We ran SCAN on a neutral Ge-on-Ga antisite (4-fold site) in alpha-Ga4GeO8 [C2/m] (26-atom cell, from the pure elements) (remark: doubtful: it includes the strain energy of another functional's geometry) and found that its E_f is 2.23 eV. We ran DFT (PBEsol) on a neutral Ru vacancy in CoRuAl2 [Fm-3m] (32-atom cell, from the pure elements) and found that its E_f is 1.55 eV. When the rhombohedral C2MoSi(11-20) surface [No. 160] (film 9.3 angstroms in thickness) is calculated with DFT (PBEsol), the electron work function is 4.51 eV. We ran DFT (PBE) on the trigonal ClFLi2(11-20) surface [No. 156] (film 14.2 angstroms in thickness) and found that its calculated E_gap is 5.45 eV. When orthorhombic ordered Hf0.25Zr0.25Ti0.5O2 [No. 25] is calculated with vdW-DF-cx, the calculated widest band gap in the vicinity of the Fermi level is 2.018 eV and the calculated occupied-unoccupied gap is 2.018 eV. We ran DFT (r2SCAN) on the orthorhombic C3Hf2Zr(001) surface [No. 71] (film 14.6 angstroms in thickness) (remark: doubtful: it includes the strain energy of another functional's geometry) and found that its surface formation energy is 3.92 J m⁻². When monoclinic Pt4Se10Sn [No. 12] is calculated with PBE+D3(BJ), the mean density of states in a window of roughly ±0.4 eV centred on EF is 0.227 states/eV per atom. When a 2D sheet of monoclinic BrInSb2Se4 [No. 12] (layer number N = 1) is calculated with PBE+D3(BJ), the mean distance to the closest neighbouring atom is 2.710 angstrom, the out-of-plane distance between the outermost atoms is 6.019 angstrom, the cell parameter a is 4.015 angstrom and the b-axis lattice constant is 17.03 angstrom. We ran DFT (PBE) on Si substituting for P in monoclinic As4Ga3In3P2 [No. 3] (1/4 substitution) and found that its cell parameter a is 5.870 angstrom, its b-axis lattice constant is 5.939 angstrom, its length of lattice vector c is 9.292 angstrom, its mean distance between the dopant and its 4 nearest neighbours is 2.508 angstrom and its volume change per atom is 0.434 %. When S substituting for N (site 2 of 3) in B2NP [Cm] (1 in 6) is calculated with PW91 (remark: doubtful: it includes the strain energy of another functional's geometry), the substitutional energy is 2.21 eV. We ran DFT (r2SCAN) on a neutral Mg vacancy (site 1 of 2) in orthorhombic ordered Mg0.75Zn0.25O [No. 65] (32-atom simulation cell) and found that its total spin moment per cell is 2 μ_B and its largest local magnetic moment (spin contribution) is 0.176 μ_B. We ran r²SCAN+SOC on W substituting for Nb in hexagonal ordered Ta0.5Nb0.5C [No. 187] (1/9 substitution) and found that its mean density of states in a window of roughly ±0.4 eV centred on EF is 0.660 states/eV per atom. When a 2D sheet of tetragonal AuI [No. 138] (2-layer) is calculated with PBE+D3(BJ), the cleavage energy is 0.33 J m⁻². We ran PBE+D3 on a neutral Sn vacancy in monoclinic Ge2N4Sn [No. 11] (28-atom simulation cell) and found that its total spin moment per cell is 4 μ_B and its largest local magnetic moment (spin contribution) is 0.878 μ_B. We ran DFT (r2SCAN) on the (111) surface of L12 TiPt3 [Pm-3m] (6.8 Å film) and found that its calculated E_gap is 0.00 eV. When the rhombohedral In(0001) surface [No. 166] (film 14.2 angstroms in thickness) is calculated with DFT (PBE), the electron work function is 3.86 eV. Experiment gives In (I4/mmm) a work function of 4.02 eV. We ran DFT (r2SCAN) on a neutral H interstitial in monoclinic CN3Nb2W2 [No. 6] (24-atom supercell, referenced to the pure elements) and found that its E_f is 1.39 eV. When trigonal Co2NiSi6 [No. 164] is calculated with DFT (PBE), the cell parameter a is 3.805 angstrom and the length of lattice vector c is 9.279 angstrom. When the orthorhombic ordered In0.5Sc0.5N(010) surface [No. 33] (film 3.5 angstroms in thickness) is calculated with RPBE, the E_vac − E_VBM is 4.13 eV. We ran DFT (LDA) on the orthorhombic Al3Hf2(100) surface [No. 43] (film 9.5 angstroms in thickness) and found that its calculated E_gap is 0.00 eV. We ran DFT (LDA) on the L21 AlCu2Zr(110) surface (film 6.6 angstroms in thickness) and found that its electron work function is 4.25 eV. We ran DFT (r2SCAN) on the (110) surface of zinc-blende ZnS [F-43m] (9.5 Å film) and found that its E_vac − E_VBM is 6.28 eV. In experiments on it, the ionisation energy is 7.5 eV ((110) face, photoemission). We ran DFT (PBE) on the rhombohedral CuMgO3(0001) surface [No. 148] (film 9.1 angstroms in thickness) and found that its net magnetization is 0.20 Bohr magnetons per atom. When rhombohedral Al2BiLuO6 [No. 146] is calculated with DFT (r2SCAN), the highest Gamma-point phonon wavenumber of the calculated cell is 750.7 cm⁻¹ and the enthalpy of mixing ΔH_mix from the R3c end members BiAlO3 and LuAlO3 is 22.35 meV atom⁻¹. We ran DFT (PBE) on the tetragonal As2BaCoFe(100) surface [No. 119] (film 5.9 angstroms in thickness) (remark: doubtful) and found that its mean density of states in a window of roughly ±0.2 eV centred on EF is 1.157 states/eV per atom. We ran DFT (r2SCAN) on orthorhombic In3P2Sb [No. 20] (remark: doubtful: it includes the strain energy of another functional's geometry) and found that its enthalpy of formation is -0.29 eV/atom. We ran vdW-DF-cx on a 2D sheet of 2H-Te2W (3-layer) and found that its cleavage energy is 0.41 J m⁻². We ran PW91 on a neutral Hf vacancy in rhombohedral HfMgO3 [No. 161] (40-atom simulation cell) and found that its total spin moment per cell is 4 μ_B and its largest local magnetic moment (spin contribution) is 0.697 μ_B. We ran rev-vdW-DF2 on a 2D sheet of trigonal HfSeTe [No. 156] (2-layer) (remark: doubtful) and found that its electron work function is 4.99 eV. We ran MACE-MPA-0+D3(BJ) (machine-learned potential) on the (100) surface of SrCaTi2O6 [I-42m] (5.5 Å film) and found that its surface formation energy is 1.15 J m⁻². We ran r²SCAN+rVV10 on V substituting for W in WSnS2Se2 [P3m1] (1 in 4) and found that its mean density of states in a window of roughly ±0.4 eV centred on EF is 0.199 states/eV per atom. When the hcp Cu(11-20) surface (film 7.7 angstroms in thickness) is calculated with DFT (PBE), the electron work function is 4.42 eV. Measurements on Cu (Fm-3m) find a work function of 4.4 eV (clean surface).